{"compound": "cubic Li₃Au", "space_group": "Fm3̄m", "method": "DFT-PBE", "average volume per atom [Å³ per atom]": 15.4, "expt.": "volume = 15.64 Å³/atom (diffraction)"}
{"compound": "hexagonal TiMoN₂", "space_group": "P6₃/mmc", "method": "PET-OMat-S (machine-learned potential)", "lowest Γ-point phonon frequency excluding acoustic modes (imaginary reported as negative) [cm⁻¹]": 121.1}